Calculated properties

When SrTe (Fm-3m) at ambient pressure is measured, the smallest direct gap is 3.6 eV (optical spectroscopy). Calculations on SrTe (P63/mmc) (at 3 GPa) with DD-r2SCANH yield a calculated band gap of 3.0 eV.
With HSE06+D3(BJ), we obtain for InSiTe$_2$S (No. 5) (at 2 GPa) a calculated band gap of 0.8 eV.
When AgGaS2 (I-42d) is measured, the band gap is 2.73 eV. Calculations on chalcopyrite AgGaS2 (I-42d) with DD-r2SCANH yield a calculated band gap of 2.6 eV.
Calculations on Ba2YAsO6 (Fm-3m) with DD-RSH-CAM yield a calculated band gap of 6.7 eV.
With DFT-HSE06, we obtain for TiRu$_2$Al$_3$ (No. 123) (on the lattice of TiCo2Al3) a calculated band gap of 0.0 eV.
Calculations on MgGa$_2$S$_2$Te$_2$ (No. 5) with DFT-HSE06 yield a calculated band gap of 2.4 eV.
Calculations on Zr$_2$Rh$_2$AsP (No. 115) with DFT-HSE06 yield a calculated band gap of 1.8 eV.
Calculations on SrZrAu$_2$ (No. 123) with DFT-HSE06 yield a calculated band gap of 0.0 eV.
With rSCAN, we obtain for Pb$_3$CdSn$_2$S$_6$ (No. 38) a calculated band gap of 0.2 eV.
Calculations on CsAs (Cmcm) with HSE03 yield a calculated band gap of 0.0 eV.
Calculations on SrCaTe$_2$ (No. 166) with DFT-HSE06 yield a calculated band gap of 2.4 eV.
Calculations on Ag2SeO4 (Fddd) (on the lattice of Ag2SO4) with SCAN+rVV10 yield a calculated band gap of 0.5 eV.
Measurements on Mg3CdTe4 (alloy, F-43m) find a band gap of 2.8 eV (film). Calculations on Mg3CdTe4 (P-43m) (-1.5% uniaxial strain along [111]) with DFT-HSE06 yield a calculated band gap of 2.6 eV.
In the lab, NiO (rock salt, Fm-3m) shows a band gap of 3.7 eV. Calculations on nickel monoxide (No. 63) with DFT-HSE06 yield a calculated band gap of 3.5 eV.
Calculations on SiSO (No. 24) with PBEsol0 yield a calculated band gap of 5.4 eV.
Calculations on In$_4$Ga$_2$P$_3$As$_3$ (No. 156) with DFT-HSE06 yield a calculated band gap of 0.8 eV.
Calculations on Ga$_4$PSb$_3$ (No. 160) (on the lattice of Ga4PAs3) with DFT-HSE06 (remark: doubtful) yield a calculated band gap of 0.2 eV.
With DFT-r2SCAN, we obtain for BaSr$_2$CaSe$_4$ (No. 10) a calculated band gap of 2.5 eV.
With DFT-r2SCAN, we obtain for PtCu$_2$Al (No. 10) a calculated band gap of 0.0 eV.
Calculations on Mg6AlSn (Amm2) with DFT-r2SCAN yield a calculated band gap of 0.0 eV.
Calculations on PtSnS$_4$ (No. 12) with DFT-PBEsol yield a calculated band gap of 1.1 eV.
With DFT-HSE06, we obtain for ZrNbV$_4$ (No. 216) (on the lattice of TaNbV4) a calculated band gap of 0.0 eV.
With DFT-r2SCAN, we obtain for BaPdHgGa (R3m) a calculated band gap of 0.0 eV.
With TASK, we obtain for CuCNSe (R3m) a calculated band gap of 2.7 eV.
With PBEsol0, we obtain for K$_3$RbMgAs$_2$ (No. 160) a calculated band gap of 1.5 eV.
With DFT-PBEsol, we obtain for wurtsalt ZnZrN$_2$ a calculated band gap of 2.1 eV.
With r2SCAN+SOC, we obtain for Sr2Au2ZnSi5 (Amm2) (-0.5% uniaxial strain along [100]) a calculated band gap of 0.0 eV.
Calculations on TaNiAs (P63/mmc) with AM05 yield a calculated band gap of 0.0 eV.
Calculations on In$_4$P$_3$As (No. 156) (+1.6% uniaxial strain along [0001]) with r2SCAN+D3(BJ) yield a calculated band gap of 0.6 eV.
As measured, unstrained BaO (Fm-3m) has a band gap of 4.2 eV (single crystal). Calculations on B8 baria (-2% biaxial strain in the (11-20) plane) with DFT-HSE06 yield a calculated band gap of 3.8 eV.
With DFT-HSE06, we obtain for RbBrF$_2$ (No. 194) (+2% biaxial strain in the (0001) plane) a calculated band gap of 4.7 eV.
Calculations on Nb$_2$Se$_3$Te (No. 187) with DFT-HSE06 yield a calculated band gap of 0.0 eV.